Computed values

Crystal & Space group & Case & Theory & Remark & Result & experiment \\
\hline
tetragonal CdNiSn$_2$N$_4$ & I-4, #82 & 1 + 1 superlattice & r2SCAN & - & net magnetic moment μ 0.25 μB per atom & - \\
tetragonal KCuC$_2$ & P4/mmm, #123 & - & PET-MAD-S 1.6+D3(BJ) (machine-learned potential) & - & volume per atom 21.8 Å^3/atom & KCuC2 (P42/mmc): volume = 22.92 Å³/atom (diffraction) \\
monoclinic Cd$_2$Mg$_4$S$_2$Te$_3$Se & Cm, #8 & - & HSE06 & - & mass density 4.025 g cm⁻³; ⟨d$_{NN}$⟩ 2.588 angstrom; a-axis length 22.63 angstrom; unit-cell parameter b 4.351 angstrom; c 7.531 angstrom; angle between the a and c axes of the conventional cell 109.4 deg & - \\
orthorhombic MgCdTe$_2$ & Pmmn, #59 & 2 + 2 superlattice & HSE06 & - & calculated band-gap energy 0.00 eV & - \\
Ta2Nb2FePt & Cmmm & 2 + 2 superlattice & HSE06 & - & volume per atom 16.5 Å^3/atom & - \\
orthorhombic PdPbS & Pca2$_1$, #29 & - & PBEsol & - & volume per atom 20.1 Å^3/atom & - \\
trigonal KNaCu$_2$TeSe & P3m1, #156 & 1 + 1 superlattice & TASK & - & harmonic mean of the directional hole effective masses 0.265 m₀ & - \\
SrMgO4 & C2 & - & PBEsol & - & volume per atom 12.1 Å^3/atom & - \\
tetragonal CaPd$_2$SnSi & I4mm, #107 & - & HSE06 & - & E$_f$ -0.79 eV per atom & - \\
cubic HfFeAg$_4$ & F-43m, #216 & - & PBEsol+DMFT & - & largest paramagnetic-state d-shell local moment at long times 2.823 Bohr magnetons; largest unscreened (instantaneous) d-shell local moment 2.898 Bohr magnetons & - \\
monoclinic Ni$_4$In$_3$Sn$_3$ & P2/c, #13 & 2 + 2 superlattice & WC & - & electronic density of states near the Fermi level (within about 0.4 eV) 0.417 states/eV per atom & - \\
tetragonal MoPt$_2$ & I4/mmm, #139 & - & HSE06 & - & compression modulus 286 GPa & - \\
monoclinic Ag$_2$ScAlO$_4$ & P2/c, #13 & 2 + 2 superlattice & HSE06 & - & average electron effective mass 0.54 m₀ & - \\
cubic LiMgYAg & F-43m, #216 & 1 + 1 superlattice & HSE06 & - & electronic density of states near the Fermi level (within about 0.4 eV) 0.752 states/eV per atom & - \\
monoclinic Si$_4$N$_4$SO & Cm, #8 & - & r2SCAN & - & E$_f$ -1.49 eV per atom & - \\
TaNbCSe2 & - & sheet & r2SCAN+D3(BJ) & doubtful & electronic density of states near the Fermi level (within about 0.2 eV) 0.227 states/eV per atom & - \\
NpO$_2$F$_2$ & - & 2D sheet & rev-vdW-DF2 & - & E$_f$ -3.01 eV per atom & - \\
rhombohedral HfTiFe$_3$As$_2$ & R3m, #160 & 2 + 2 superlattice & PBEsol & - & volume per atom 13.4 Å^3/atom & - \\
tetragonal Mg$_2$RuAg & P4/mmm, #123 & - & HSE06 & - & Debye temperature from elastic constants 381.3 K & - \\
orthorhombic MgFePdPt & Pmmm, #47 & 1 + 1 superlattice & PBEsol & - & volume per atom 14.4 Å^3/atom & - \\
Fe6Al2N & P4/mmm & - & PBEsol & - & mass density 6.964 g cm⁻³; ⟨d$_{NN}$⟩ 2.146 angstrom; a-axis length 3.714 angstrom; c 6.966 angstrom; average bond length from Al to its 12 closest atoms 2.574 angstrom & - \\
hexagonal Ir$_4$GaSn$_2$Pb & P-6m2, #187 & 2 + 2 superlattice & SCAN+rVV10 & - & E$_f$ -0.07 eV per atom & - \\
orthorhombic Ir$_2$Si & Pnma, #62 & - & r2SCAN & - & electronic density of states near the Fermi level (within about 0.4 eV) 0.457 states/eV per atom & - \\
orthorhombic Ga$_4$Se$_4$TeS & Imm2, #44 & 1 + 1 superlattice & B3LYP & - & photon energy at which the absorption coefficient reaches 10 μm⁻¹ 3.678 eV; optical reflectivity at a wavelength of 589 nm 18.56 %; refractive index at a wavelength of 589 nm 2.514; optical extinction coefficient at a wavelength of 589 nm 0.000; refractive index at a wavelength of 193 nm 2.539; optical extinction coefficient at a wavelength of 193 nm 1.782 & - \\